Computed values

Compound  Space group  System  measured  Theory  Remark  Computed energy band gap [eV]
LaPtGe2  Cmcm  (001) surface, 4.4 Å film  -  HISS  -  0.0
orthorhombic ScTi$_{3}$  Pmmn, no. 59  (001)-oriented surface, 5.2 Å slab  -  HSE06 hybrid DFT  -  0.0
tetragonal Tl$_{2}$HgSiTe$_{4}$  I-42m, no. 121  -  -  HSE06 hybrid DFT  -  1.2
orthorhombic MgYRh  Pnma, no. 62  (010)-oriented surface, 8.1 Å slab  -  HSE06 hybrid DFT  -  0.0
WP2  C2/m  (010) surface, 4.7 Å film  bulk WP2 (Cmc21): band gap = 0 eV (a metal, no gap)  SOGGA  -  0.0
monoclinic Ba$_{3}$RuPd$_{4}$Au$_{4}$  P2, no. 3  -  -  HISS+SOC  -  0.0
orthorhombic BaPdS$_{2}$  Cmcm, no. 63  -  -  evGW0@PBEsol  -  1.0
RbNa2AuO2  Pnnm  (100) surface, 11.2 Å film  -  r2SCAN meta-GGA  -  1.7
tetragonal ZrAl$_{2}$Si  I4/mmm, no. 139  (100)-oriented surface, 9.6 Å slab  -  HSE06 hybrid DFT  -  0.0
K3LaBr6  R-3  (11-20) surface, 4.1 Å film  -  HSE06 hybrid DFT  -  3.6
YZnGa3  -  (100) film, about 8 Å thick, with In for the outermost Ga  -  HSEsol  -  0.0
orthorhombic Zr$_{4}$Rh$_{4}$In$_{3}$Ga  Imm2, no. 44  -  -  HSE06 hybrid DFT  -  0.0
cubic MgPd$_{2}$Sb  Fm-3m, no. 225  (110)-oriented surface, 11.4 Å slab  -  HSE03+SOC  -  0.0
Cs4BeAsP  R3m  -  -  vdW-DF3-opt1  -  0.9
rhombohedral PdRhSe$_{3}$  R-3, no. 148  -  -  HSE06 hybrid DFT  -  0.0
Bi2Sb4S4Te5  Cm  -  -  HSE12+SOC  doubtful: the gap is so narrow that the bands may be crossed or inverted  0.1